Experiment gives NaH (Fm-3m) a formation enthalpy of -56.27 kJ/mol, or -0.2916 eV/atom (powder, 298.15 K, National Bureau of Standards evaluation of thermochemical measurements). rock-salt sodium hydride was studied in MACE-MPA-0 (a learned potential that was trained on PBE), at its own relaxed structure and not DFT's, where its E_form equals -0.19 eV atom⁻¹.
Within LDA, monoclinic double perovskite Sr2InNbO6 is found to have a calculated lowest direct bandgap of 3.96 eV.
Within rev-vdW-DF2, chalcocyanite (copper sulfate) (remark: in its own antiferromagnetic order) is found to have a net spin moment of 0.00 μB per atom.
Within AM05, LiClO4 in Pnma is found to have a calculated VBM–CBM gap of 6.02 eV.
monoclinic Zn2P2S6 (zinc phosphorus trisulfide) in C2/m, #12 was studied in PBEsol, where its volume per atom equals 20.0 Å³/atom.
K2Hg(CN)4 in Fd-3m was studied in vdW-DF2, where its shear modulus (isotropic average) equals 2.08 GPa, its Young's modulus of a randomly oriented polycrystal equals 6.01 GPa, its ν (polycrystalline) equals 0.442, its elastic stiffness coefficient c11 equals 21.5 GPa, its elastic stiffness coefficient c12 equals 15.3 GPa and its elastic stiffness coefficient c13 equals 15.3 GPa.
Experiment gives ZnSiP2 (I-42d) a static permittivity of 11.52 (average over crystal directions). Within LDA, chalcopyrite zinc silicon phosphide in I-42d, #122 is found to have a static dielectric constant ε_0 of 12.4.
Within PBEsol, trigonal TlAgSe2 in P-31m, #162 is found to have an E_form of 0.10 eV atom⁻¹.